According to HSE06@PBE, orthorhombic AgInClBr in Amm2 (-0.5% strain applied along the [100] axis) has a theoretical direct gap E_g,dir of 2.706 eV. At the hybrid DFT (HSE06) level, MgGeN2 in P3m1 shows a theoretical direct gap E_g,dir of 1.236 eV. In experiments on MgGeN2 (Pna21), the band gap is 4.28 eV (film, optical transmittance). At the revPBE level, tetragonal GaBP2 in P-4m2 (in the unit cell of InBP2) shows a theoretical direct gap E_g,dir of 1.020 eV. At the TASK level, CdZnSSe in P3m1 (+1.5% biaxial strain in the (0001) plane) shows a theoretical direct gap E_g,dir of 2.329 eV. In the lab, Cd0.5Zn0.5S0.5Se0.5 (wurtzite, P63mc) shows a band gap of 2.43 eV (film, 300 K, optical transmission). At the non-SCC DFTB+LJ (tight binding) level, h-BN in P63/mmc (-2.4% strain applied along the [1-100] axis) (remark: doubtful: the cells may differ in a second way, such as a distortion that only some of them made, so their differences needn't come from the stated change) shows a theoretical direct gap E_g,dir of 3.421 eV. When BN (hexagonal (h-BN), P63/mmc) is measured, the smallest direct gap is 6.45 eV (film, doped, 300 K, photocurrent excitation spectroscopy). At the GW (G0W0 from LDA) level, tetragonal potassium copper titanium nitride (KCuTiN2) in P-4m2 (under biaxial strain of -0.5% in the (001) plane) shows a theoretical direct gap E_g,dir of 2.144 eV. At the WC level, monoclinic indium gallium aluminum oxide (InGa2AlO6) in Cm shows a theoretical direct gap E_g,dir of 1.645 eV. At the PBE+D3 level, monoclinic Hg3S2Se in C2 shows a theoretical direct gap E_g,dir of 0.771 eV. According to GFN1-xTB (tight binding), monoclinic hafnium titanium oxide (HfTi3O8) in Cm (shear strain of +4.5% between the [100] and [010] directions) has a theoretical direct gap E_g,dir of 2.054 eV. According to DFT (PBE), Al2PSb in P-4m2 has a theoretical direct gap E_g,dir of 0.648 eV. At the GW (G0W0 from PBE) level, tetragonal BeSO4 in I-4 (at 8 GPa) shows a theoretical direct gap E_g,dir of 11.25 eV. According to PBE0, orthorhombic SiSn in Imm2 has a theoretical direct gap E_g,dir of 0.935 eV. According to DFT (PBEsol), cubic BaZrO3 (uniaxially strained by +2.4% along [001], zero transverse strain) has a theoretical direct gap E_g,dir of 3.257 eV. Experimentally, unstrained BaZrO3 (cubic perovskite, Pm-3m) has a smallest direct gap of 5.3 eV (Gamma-Gamma). At the DFT (PBEsol) level, orthorhombic barium zirconium titanium oxide (Ba2ZrTiO6) in Pmm2 (at 2 GPa) shows a theoretical direct gap E_g,dir of 2.677 eV. At the DFT (LDA) level, tetragonal AgGaS2 (at 1 GPa) shows a theoretical direct gap E_g,dir of 1.133 eV. In experiments on AgGaS2 (chalcopyrite, I-42d) at ambient pressure, the band gap is 2.73 eV (300 K). According to HSE06@PBE, orthorhombic Ge3SO6 in Cmcm (at 2 GPa) has a theoretical direct gap E_g,dir of 3.950 eV.